DFT results

Formula; Space group; System; Functional; Remark; Result; observed
monoclinic TiSnPt2S8; C2/m; -; GFN1-xTB (tight binding); doubtful: it relaxed to a cell whose proportions differ from the given one's by over 8%; cell volume per atom 19.0 Å³/atom; -
rhombohedral ordered Sn0.1Ge0.9; R3m; -; SCAN; -; formation energy from the elements 0.03 eV/atom; -
tetragonal Sr2RuNbO6; I4/m; (001) plane strained biaxially by +1.6%; DFT (PBEsol); -; "DOS within ~0.2 eV of EF 0.338 states/eV per atom; spin polarization near EF -69.71 %; largest single-site spin moment (m_max) 0.744 μ_B; strain energy 6.059 meV per atom; ⟨σ∥⟩ (tension positive) 5.220 GPa"; -
hexagonal Ni7Si4; P-6m2; (0001) plane strained biaxially by +1%; DFT-LDA; -; cell volume per atom 11.0 Å³/atom; -
GaAlSb2; P3m1; -; DFT (PBEsol); -; θD^el 264.2 K; -
SnSi; P21; -; DFT (PBEsol); -; "S-wave velocity of the polycrystalline material 2.258 km s⁻¹; θD^el 261.4 K"; -
orthorhombic ordered PbGe0.5Si2.5; Cmm2; -; PET-OMat-S (machine-learned potential); -; K0 56 GPa; -
Li2BiAsF12; P-1; +1% uniaxial strain along [001]; DFT (PBE); -; "distance from Li to its farthest first-shell neighbor 2.146 Å; average lateral strain -0.104 %"; -
MgGeO3; Cm; +3% shear strain between [010] and [100]; DFT (PBE); -; "strain energy 2.163 meV per atom; σ_shear 2.040 GPa"; -
rhombohedral Au4SnSb; R3; 8 GPa; DFT (r2SCAN); -; DOS within ~0.2 eV of EF 0.315 states/eV per atom; -
L12 FePd3; -; -; optB88-vdW; -; magnetic moment 1.04 μB/atom; saturation moment per atom 1 μB (Cu3Au type, approximate value)
GaAlPN; Pmm2; -; PET-OMat-S (machine-learned potential); -; "Voigt–Reuss–Hill shear modulus 65.84 GPa; Young's modulus (Voigt–Reuss–Hill average) 164.8 GPa; Poisson's ratio (Voigt–Reuss–Hill average) 0.252; Vickers hardness (empirical model) 9.942 GPa; polycrystalline longitudinal sound velocity 7.228 km s⁻¹; S-wave velocity of the polycrystalline material 4.165 km s⁻¹"; -
cubic calcium metavanadate (CaV2O6); Fm-3m; -; HSEsol; -; calculated min. direct gap 0.819 eV; -
tetragonal MnPtNi6; P4/mmm; -; DFT (PBE); -; cell volume per atom 11.8 Å³/atom; -
trigonal YInAlN3; P3m1; -; PET-OMat-S (machine-learned potential); -; cell volume per atom 12.1 Å³/atom; -
monoclinic In2AlNSb2; C2/m; -; DFT (PBE); -; "ρ 5.643 g/cc; avg. NN distance rNN 2.349 Å; unit-cell parameter a 6.227 Å; lattice parameter b 6.053 Å; unit-cell parameter c 16.21 Å; β angle of the conventional unit cell 97.85 °"; -
monoclinic ZnCdSn4O6; Cm; (010) plane strained biaxially by +1.5%; DFT (PBE); -; me* 0.81 m₀; -
monoclinic CuGaW2O8; P2; -1% strain applied along the [100] axis; DFT (PBE); doubtful; hole effective mass (harmonic mean over directions) 3.176 m₀; -
L12 Pt3Al; -; -1.5% strain applied along the [110] axis; DFT (PBEsol); -; calculated E_gap 0.00 eV; -
L12 PdCu3; -; starting from the Pm-3m structure; DFT (PBEsol); doubtful; average Fermi velocity 6.145 10⁵ m/s; -
orthorhombic TiMo2Si6; C222; -; DFT-LDA; -; DOS within ~0.2 eV of EF 0.387 states/eV per atom; -
hexagonal cadmium monosulfide; -; (11-20) plane strained biaxially by +2.4%; DFT-LDA; -; cell volume per atom 24.2 Å³/atom; unstrained CdS (P63mc): volume 25.12 Å³/atom (diffraction)
tetragonal In2GaAlSb4; P-42m; -; DFT (PBE); without LO-TO splitting; top zone-centre optical mode 283 1/cm; -
tetragonal Ba2SnTiO6; P4mm; strained +4.5% in shear between [001] and [100]; DFT (r2SCAN); -; calculated E_gap 3.01 eV; -